We ran PET-OMAD-S (machine-learned potential) on hexagonal K₁₀N₃I (space group P-6m2) and found that its mean atomic volume is 36.0 Å³/atom.
When rhombohedral ordered In₀.₆Ga₀.₄Sb (space group R3m) is calculated with PBEsol, the mean atomic volume is 32.2 Å³/atom.
We ran LDA on tetragonal WTeO₆ (space group P4mm) and found that its mean atomic volume is 13.4 Å³/atom.
When tetragonal ordered AlP₀.₅As₀.₅ (space group P-4m2) is calculated with PBEsol, the mean atomic volume is 21.7 Å³/atom.
We ran PBE+D3(BJ) on trigonal ordered In₀.₇₅Ga₀.₂₅Se₀.₇₅S₀.₂₅ (space group P3m1) and found that its mean atomic volume is 27.2 Å³/atom.
We ran PBE+D3(BJ) on NbSn3Se8 (space group P-6m2) and found that its mean atomic volume is 23.4 Å³/atom.
We ran r2SCAN+D4 on rhombohedral ordered Ga₀.₅Al₀.₅P (space group R3m) (+3.6% biaxial strain in the (0001) plane) and found that its mean atomic volume is 21.3 Å³/atom.
We ran PBE+D3(BJ) on monoclinic ordered In₀.₇₅Ga₀.₂₅S (space group Cm) and found that its mean atomic volume is 25.0 Å³/atom.
When trigonal HfPtS₂Se₂ (space group P3m1) is calculated with PBE+D3(BJ), the mean atomic volume is 21.9 Å³/atom.
When K2AuAlI6 (space group P4/mmm) (at 6 GPa) is calculated with PBE, the mean atomic volume is 33.0 Å³/atom.
When cubic CaTiO₃ (space group Pm-3m) is calculated with LDA, the mean atomic volume is 11.1 Å³/atom. As measured, CaTiO3 (Pnma) has a volume of 11.18 Å³/atom (diffraction).
We ran rev-vdW-DF2 on trigonal Sn₃CdO₄ (space group P3m1) and found that its mean atomic volume is 18.5 Å³/atom.
When orthorhombic ordered Sn₀.₂₅Si₀.₇₅O₂ (space group Pmm2) is calculated with rigid-ion Morse (force field), the mean atomic volume is 9.2 Å³/atom.
When Zr4CN3 (space group R-3m) is calculated with PET-OMat-S (machine-learned potential), the mean atomic volume is 12.4 Å³/atom.
When hexagonal TaPbS₂ (space group P6₃/mmc) is calculated with PBE, the mean atomic volume is 22.3 Å³/atom.
When orthorhombic Ni₃AgCu₂Sn₂ (space group Cmmm) (+0.8% biaxial strain in the (100) plane) is calculated with PBE, the mean atomic volume is 14.6 Å³/atom.
When tetragonal SrCoNO₂ (space group P4/mmm) (+0.8% uniaxial strain along [110]) is calculated with PBEsol, the mean atomic volume is 11.0 Å³/atom.
When Mg2SSe (space group P4/mmm) is calculated with PBE, the mean atomic volume is 19.9 Å³/atom.
When tetragonal ordered Mg₀.₅Zn₀.₅O (space group P4/mmm) (-1% uniaxial strain along [100]) is calculated with LDA, the mean atomic volume is 9.2 Å³/atom.
When willemite-II Si₃N₄ (at 6 GPa) is calculated with MS2, the mean atomic volume is 9.3 Å³/atom. As measured, Si3N4 (P63/m) at ambient pressure has a volume of 10.40 Å³/atom (295 K, diffraction).
We ran r²SCAN on trigonal ordered Ta₀.₅Nb₀.₅P (space group P3m1) and found that its mean atomic volume is 19.7 Å³/atom.
When monoclinic AuCuIn₂O₄ (space group C2/m) is calculated with MACE-MPA-0+D3(BJ) (machine-learned potential), the mean atomic volume is 14.6 Å³/atom.
When cubic LaAg₂In (space group Fm-3m) (+3% biaxial strain in the (110) plane) is calculated with r²SCAN, the mean atomic volume is 24.0 Å³/atom. Experiment gives unstrained LaAg2In (Fm-3m) a volume of 22.90 Å³/atom (diffraction).
We ran SCAN on hexagonal GaN (+3% biaxial strain in the (11-20) plane) and found that its mean atomic volume is 11.9 Å³/atom. In experiments on unstrained GaN (P63mc), the volume is 11.52 Å³/atom (diffraction).